Calculated properties

According to RPA@r2SCAN, hexagonal Cu₂Ti (No. 191) has a formation energy of -0.07 eV/atom. According to GGA-PBEsol, cubic Au₂YMg (No. 225) (remark: doubtful: two programs disagree under PBEsol) has an electron-phonon mass enhancement parameter λ of 0.613. According to GGA-PBEsol, hexagonal SnAuV₄C₂ (No. 187) has a volume of 12.6 Å^3/atom. At the r²SCAN level, InVSe2 (P-6m2) (+2.25% shear strain between [0001] and [1-100]) shows a calculated bandgap of 0.00 eV. According to HSEsol, monoclinic ordered Hg₀.₅Zn₀.₅Se₀.₇₅Te₀.₂₅ (No. 8) has a calculated bandgap of 0.69 eV. According to HSE, BaSbO3 (R-3) (-2.25% biaxial strain in the (11-20) plane) (remark: doubtful: two programs disagree under PBEsol) has a calculated bandgap of 1.68 eV. Experimentally, unstrained BaSbO3 (breathing-distorted cubic perovskite, Fm-3m) has a smallest direct gap of 2.54 eV (powder, 300 K, diffuse reflectance spectroscopy). At the PET-OMat-S (machine-learned potential) level, tetragonal Fe₂CrCSn (No. 123) (+1.5% [001] uniaxial strain) (remark: without LO-TO splitting) shows a highest-frequency Γ mode without LO–TO splitting of 586 cm^-1. At the r²SCAN level, orthorhombic GaAu₂Ni (No. 47) (remark: without LO-TO splitting) shows a highest-frequency Γ mode without LO–TO splitting of 181 cm^-1.